Benchmark for SnS2 (P-3m1)

Direct gap. Calculations give 2.78 eV with hybrid DFT (HSE06). In the lab it is 2.88 eV (smallest direct gap, optical measurement).

Formation energy. Calculations give -0.385 eV/atom with DFT (PBE) and -0.435 eV/atom with hybrid DFT (HSE06). Experiment gives -167 kJ/mol, or -0.577 eV/atom (formation enthalpy, 298 K), -153.55 kJ/mol, or -0.53049 eV/atom (formation enthalpy, 298 K), -153 kJ/mol, or -0.529 eV per atom (formation enthalpy) and -167.4 kJ/mol, or -0.5783 eV/atom (formation enthalpy, 298 K).

Band gap. Calculations give 2.50 eV with hybrid DFT (HSE06). Measurements give 2.2 eV (298 K, direct), 2.25 eV (2H polytype, hexagonal layered, single crystal, 300 K, FTIR optical absorption) and 2.1 eV (berndtite).

Density. Calculations give 3.81 g/cm³ with hybrid DFT (HSE06). Measurements give 4.5 g/cm³ (berndtite, synthetic), 4.49 g/cm³, 4.51 g/cm³ (hexagonal) and 4.3 g/cm³.